Computed values

| Crystal | Symmetry | System | Functional | Remark | Result | measured |
|---|---|---|---|---|---|---|
| Ca4PBr5 | C2/m | - | PET-OMat-S (machine-learned potential) | - | formation energy from the elements -1.99 eV/atom | - |
| PtAgKF6 | P312 | - | PBEsol | - | formation energy from the elements -1.68 eV/atom | - |
| GaCaPO | P3m1 | - | RPA@r2SCAN | - | formation energy from the elements -1.81 eV/atom | - |
| PbHgCa2 | Fm-3m | - | r2SCAN-L | - | atomic volume 28.6 Å³/atom | - |
| Y2SH4 | R-3m | - | LDA | - | formation energy from the elements -1.24 eV/atom | - |
| MgPbSSe | C2/m | - | N12-SX | - | calculated Eg^dir 1.684 eV | - |
| ceria (CeO2) | - | - | r2SCAN+D3(BJ) | - | atomic volume 13.3 Å³/atom | volume = 13.19 Å³/atom (295 K, diffraction) |
| Al3In3P2Sb4 | P3m1 | at 6 GPa | GAM | without LO-TO splitting | top zone-centre optical mode 450 cm⁻¹ | - |
| 2H-NbS2 | - | - | r2SCAN+D3(BJ) | - | atomic volume 19.2 Å³/atom | - |
| Ag2NaCl3 | Immm | - | LDA | - | average electron effective mass 0.31 m0 | - |
| TaZr2B6 | P6/mmm | - | PBEsol | - | atomic volume 9.7 Å³/atom | - |
| HfMgSe3 | R-3 | - | PBEsol | - | atomic volume 23.4 Å³/atom | - |